Calculated properties

Fe₃Mn₄NiO₈ [R3̄, No. 148] by PBE+U → largest local moment 4.27 μ_B, net magnetization 0.00 T, energy by which FM order is favored over the best competing order -57 meV per magnetic atom
Ba6Zn5Ga5Si2 [P-6m2] by r2SCAN → largest local moment 0.05 μ_B, net magnetization 0.01 T, magnitude of the spin polarization at the Fermi level 26 %, energy by which FM order is favored over the best competing order 1 meV per magnetic atom
Ba₂Br₂EuI₄ [P1̄, No. 2] by PBE → largest local moment 6.88 μ_B, net magnetization 0.17 T, energy by which FM order is favored over the best competing order 0.0 meV per magnetic atom
MnO₂Pt [C2/m, No. 12] by r2SCAN → largest local moment 3.23 μ_B, net magnetization 0.00 T, magnitude of the spin polarization at the Fermi level 0.0 %, energy by which FM order is favored over the best competing order -35.4 meV per magnetic atom
LiNi(SO4)F [P-1] by r2SCAN → largest local moment 1.69 μ_B, net magnetization 0.00 T, energy by which FM order is favored over the best competing order -11 meV per magnetic atom
Cl₇Fe₂Rb [P2₁, No. 4] by PBE → largest local moment 3.57 μ_B, net magnetization 0.00 T, energy by which FM order is favored over the best competing order -60 meV per magnetic atom
CoGaU [P6̄2m, No. 189] by PBE → largest local moment 1.32 μ_B, net magnetization 0.30 T, magnitude of the spin polarization at the Fermi level 52 %, energy by which FM order is favored over the best competing order 13 meV per magnetic atom [measured: saturation moment per atom = 0.1867 μB (1.8 K, spontaneous magnetisation along c)]
Co₂GaMnZr₂ [R3̄m, No. 166] by r2SCAN (remark: the magnetic order is undecided) → largest local moment 3.06 μ_B, net magnetization 0.06 T, magnitude of the spin polarization at the Fermi level 7 %, energy by which FM order is favored over the best competing order -34 meV per magnetic atom
AgBr₆MnSb [Pnn2, No. 34] by r2SCAN+U+rVV10 → largest local moment 4.55 μ_B, net magnetization 0.00 T, energy by which FM order is favored over the best competing order -3 meV per magnetic atom
Co₃Fe₈O₁₆ [P2/m, No. 10] by r2SCAN+U → largest local moment 3.96 μ_B, net magnetization 0.60 T, energy by which FM order is favored over the best competing order -249.2 meV per magnetic atom
BrCl₂Ti [Cmcm, No. 63] by r2SCAN+U+rVV10 → largest local moment 0.75 μ_B, net magnetization 0.00 T, energy by which FM order is favored over the best competing order -290 meV per magnetic atom
cubic perovskite AgF₃Ni [Pm3̄m, No. 221] by HSE06 → largest local moment 1.74 μ_B, net magnetization 0.00 T, energy by which FM order is favored over the best competing order -72 meV per magnetic atom
CsTe₆U₂ [Immm, No. 71] by PBE → largest local moment 2.11 μ_B, net magnetization 0.14 T, magnitude of the spin polarization at the Fermi level 92 %, energy by which FM order is favored over the best competing order 0.0 meV per magnetic atom
CuO₄PdSr₂ [P2₁/m, No. 11] by r2SCAN → largest local moment 0.51 μ_B, net magnetization 0.00 T, energy by which FM order is favored over the best competing order -102 meV per magnetic atom
Mn3ScO5H [P-3m1] by r2SCAN+rVV10 → largest local moment 3.84 μ_B, net magnetization 0.00 T, energy by which FM order is favored over the best competing order -268.8 meV per magnetic atom
LiCuMnSe2 [P2/m] by r2SCAN → largest local moment 4.09 μ_B, net magnetization 0.00 T, energy by which FM order is favored over the best competing order -183 meV per magnetic atom